DFT results

- Ga3Au2Mg4 (P-1, No. 2): r2SCAN real part of the dielectric function at 633 nm -16, imaginary part of the relative permittivity at 633 nm 25
- Al5Ru6Nb (Immm, No. 71): r2SCAN average Bader volume per Nb atom 11.8 Å³, average Bader volume per Ru atom 21.0 Å³, average Bader volume per Al atom 5.3 Å³
- Nb4Na2O11 (R-3c, No. 167): HSE06 theoretical smallest direct gap 4.35 eV, theoretical band gap with SOC 4.13 eV; vs measured: Nb4Na2O11 (C2/c): band gap = 3.6 eV (powder)
- Al10Ni2La (Cmcm, No. 63): r2SCAN ρλ figure of merit along the worst transport axis 19.1 ×10⁻¹⁶ Ω m²
- Ti2ON2 (P1): r2SCAN hull distance 59 meV per atom, E_coh 6.49 eV per atom, density 4.43 g cm⁻³
- NiY2Te (R3m, No. 160): HSE06 theoretical E_gap 0.00 eV
- PtPd3La2Sb4 (P-4m2, No. 115): r2SCAN real part of the dielectric function at 633 nm 1.7, imaginary part of the relative permittivity at 633 nm 17
- Pt4MgSr2As3 (P-4m2, No. 115): r2SCAN average Bader volume per Sr atom 17.8 Å³, average Bader volume per Mg atom 6.1 Å³, average Bader volume per Pt atom 25.2 Å³, average Bader volume per As atom 19.2 Å³
- MoSc2Ba3O9 (P-3m1, No. 164): r²SCAN shifted to the HSE06 gap n(E ⊥ c) at 589 nm 2.27, n (E ∥ c, λ = 589 nm) 2.26
- GaRh2Sr2 (Immm, No. 71): r2SCAN 4d-projected electron count per Rh site in the occupied bands 8.8, occupied Rh 4d band center relative to the Fermi level -1.87 eV, 4s-projected electron count per Ga site in the occupied bands 1.4, occupied Ga 4s band center relative to the Fermi level -6.56 eV, 4p-projected electron count per Ga site in the occupied bands 2.2, occupied Ga 4p band center relative to the Fermi level -2.74 eV
- In2F3 (P-1, No. 2): r²SCAN shifted to the HSE06 gap E_onset (direct absorption, α = 10/μm) 1.58 eV, ideal solar conversion efficiency of a 0.5 micron thick PV cell without phonon-assisted absorption 13.2 %
- Mo3N2Cl11 (Pca21, No. 29): r²SCAN+U+rVV10 Curie temperature T_C 1.6 K, magnetic transition temperature (MFA) 2.0 K, Curie–Weiss temperature 2.0 K, magnon energy bandwidth 1.8 meV